First-principles data

[HSE06+D3] dolomite CaMg(CO3)2 (R-3) (remark: of the electrons alone, at long wavelengths): RI = 1.61, birefringence magnitude = 0.165 [experimental value: refractive index = 1.622 (dolomite, single crystal, at 589 nm, mean of principal indices), size of the birefringence = 0.179 (dolomite, at 589 nm, uniaxial negative)]
[r2SCAN+U with independent particles and r2SCAN+U's gap, at long wavelengths] CoCr2O4 spinel, geometry optimized at the r²SCAN+U level: RI = 2.28, birefringence magnitude = 0.000
[r2SCAN0] BN (F-43m) (remark: of the electrons alone, at long wavelengths): RI = 2.07, birefringence magnitude = 0.000 [experimental value: refractive index = 2.1 (zincblende, 300 K); BN (hexagonal layered (hBN), P63/mmc): size of the birefringence = 0.9 (single crystal, at 250 nm, optically negative, imaging spectroscopic ellipsometry)]
[r2SCAN] carobbiite (KF) (remark: of the electrons alone, at long wavelengths): RI = 1.39, birefringence magnitude = 0.000 [experimental value: refractive index = 1.357 (n infinity, electronic long-wavelength limit)]
[r2SCAN+D3] malayaite (CaSnSiO5) (remark: of the electrons alone, at long wavelengths): RI = 1.79, birefringence magnitude = 0.0478 [experimental value: refractive index = 1.784 (malayaite, at 589 nm, single value given for biaxial mineral)]
[PBE] rock-salt RbCl (Fm-3m) (remark: of the electrons alone, at long wavelengths): RI = 1.51, birefringence magnitude = 0.000 [experimental value: refractive index = 1.494 (NaCl type, at 589 nm, 291 K)]
[HSE06] cubic spinel CdCr2O4, structure relaxed with r2SCAN+D3 (remark: on the structure from r²SCAN+D3, of the electrons alone, at long wavelengths): RI = 2.11, birefringence magnitude = 0.000
[PBE0] celestine (SrSO4) (remark: of the electrons alone, at long wavelengths): RI = 1.61, birefringence magnitude = 0.00907 [experimental value: refractive index = 1.622 (celestine), size of the birefringence = 0.009 (celestite, single crystal, at 589 nm)]
[r2SCAN] rutile TiO2, geometry optimized at the r²SCAN-D4 level (remark: of the electrons alone, at long wavelengths): RI = 2.64, birefringence magnitude = 0.223 [experimental value: refractive index = 2.7 (rutile, in air), size of the birefringence = 0.287 (rutile, at 589 nm)]
[BLYP] BaTi5O11 (P21/c) (remark: of the electrons alone, at long wavelengths): RI = 2.39, birefringence magnitude = 0.0603
[r2SCAN] LiH (Fm-3m), geometry optimized at the r²SCAN-D4 level (remark: of the electrons alone, at long wavelengths): RI = 1.98, birefringence magnitude = 0.000 [experimental value: refractive index = 1.9 (prism indices at 436-589 nm extrapolated to infinite wavelength)]
[BLYP] Ca4GdO(BO3)3 (Cm) (remark: of the electrons alone, at long wavelengths): RI = 1.78, birefringence magnitude = 0.0352 [experimental value: size of the birefringence = 0.035 (single crystal, at 532 nm)]
[PBE+D3] cubic SrF2 (remark: of the electrons alone, at long wavelengths): RI = 1.50, birefringence magnitude = 0.000 [experimental value: refractive index = 1.44]
[PBE] BaY2ZnO5 (Pnma) (remark: of the electrons alone, at long wavelengths): RI = 2.13, birefringence magnitude = 0.0238
[r2SCAN+U with independent particles and r2SCAN+U's gap, at long wavelengths] olivine LiFePO4, geometry optimized at the r²SCAN+U level: RI = 1.74, birefringence magnitude = 0.0141 [experimental value: refractive index = 1.7 (triphylite, at 589 nm, greatest principal value), size of the birefringence = 0.007 (triphylite, at 589 nm)]
[r2SCAN] chalcopyrite ZnGeP2 (I-42d), geometry optimized at the r²SCAN+rVV10 level (remark: of the electrons alone, at long wavelengths): RI = 3.24, birefringence magnitude = 0.0381 [experimental value: refractive index = 3.09 (chalcopyrite), size of the birefringence = 0.04 (chalcopyrite, approximate)]
[B3LYP] tetragonal BaMoO4 (remark: of the electrons alone, at long wavelengths): RI = 1.78, birefringence magnitude = 0.0111
[r2SCAN0] BaLa2ZnO5 (I4/mcm) (remark: of the electrons alone, at long wavelengths): RI = 1.99, birefringence magnitude = 0.0217
[r2SCAN] CaF2 (Fm-3m), geometry optimized at the r²SCAN-D4 level (remark: of the electrons alone, at long wavelengths): RI = 1.48, birefringence magnitude = 0.000 [experimental value: refractive index = 1.434 (average index); CaF2 (Fm-3m): size of the birefringence = 0.0025 (evaporated film, from columnar microstructure, optic axis normal to film)]
[HSE06] kotoite-type Ni3(BO3)2, geometry optimized at the r²SCAN-D4 level (remark: on the structure from r²SCAN+D4, of the electrons alone, at long wavelengths): RI = 1.90, birefringence magnitude = 0.0608
[B3LYP] Sr(N3)2 (Fddd) (remark: of the electrons alone, at long wavelengths): RI = 1.64, birefringence magnitude = 0.353
[B3LYP] Ba2TbNbO6 (I4/m) (remark: of the electrons alone, at long wavelengths): RI = 2.05, birefringence magnitude = 0.0116
[r2SCAN0] wurtzite CdS (P63mc) (remark: of the electrons alone, at long wavelengths): RI = 2.20, birefringence magnitude = 0.0112 [experimental value: refractive index = 2.506 (greenockite, at 589 nm, anisotropic crystal), size of the birefringence = 0.017 (single crystal, at 1400 nm)]
[RPBE] SrGa2O4 (P21/c) (remark: of the electrons alone, at long wavelengths): RI = 1.83, birefringence magnitude = 0.0459
[PBEsol] Ca2AlTaO6 (P21/c) (remark: of the electrons alone, at long wavelengths): RI = 2.09, birefringence magnitude = 0.0179
[RPBE] LiNb3O8 (P21/c) (remark: of the electrons alone, at long wavelengths): RI = 2.30, birefringence magnitude = 0.141
[r2SCAN with independent particles and r2SCAN's gap] scheelite-type EuWO4, r²SCAN-relaxed geometry (remark: at long wavelengths): RI = 3.27, birefringence magnitude = 0.268
[RPBE] green phase BaY2CuO5 (remark: of the electrons alone, at long wavelengths): RI = 2.45, birefringence magnitude = 0.434
[B3LYP] CdCr2S4 thiospinel (remark: of the electrons alone, at long wavelengths): RI = 2.73, birefringence magnitude = 0.000 [experimental value: refractive index = 2.84 (spinel, at 10000 nm, 298 K, ellipsometry)]
[PBE0] rutile MnF2 (remark: of the electrons alone, at long wavelengths): RI = 1.51, birefringence magnitude = 0.0271 [experimental value: refractive index = 1.476 (rutile, single crystal), size of the birefringence = 0.029 (at 632 nm)]
[B3LYP] HoFeO3 (Pnma) (remark: of the electrons alone, at long wavelengths): RI = 2.30, birefringence magnitude = 0.0620 [experimental value: size of the birefringence = 0.042 (orthorhombic perovskite, at 633 nm)]
[PBE+D3] chrysoberyl (BeAl2O4) (remark: of the electrons alone, at long wavelengths): RI = 1.78, birefringence magnitude = 0.00849 [experimental value: refractive index = 1.745 (chrysoberyl, at 589 nm), size of the birefringence = 0.009 (chrysoberyl, single crystal, at 589 nm)]